Computed values

When orthorhombic Mn2Cu5Ni5 (Pmm2) (superlattice with a 1 + 1 repeat) is calculated with r2SCAN (remark: not the ground state), the volume per atom is 11 Å^3/atom. When tetragonal CaYS2 (P4/mmm) is calculated with HSE06, the volume per atom is 22 Å^3/atom. When orthorhombic SnGeO4 (Cmmm) is calculated with r2SCAN, the volume per atom is 11 Å^3/atom. In the lab, CoF2 (P42/mnm) shows a volume of 11.69 Å³/atom (diffraction). We ran PET-OMat-S (machine-learned potential) on rutile cobalt(II) fluoride and found that its volume per atom is 12 Å^3/atom.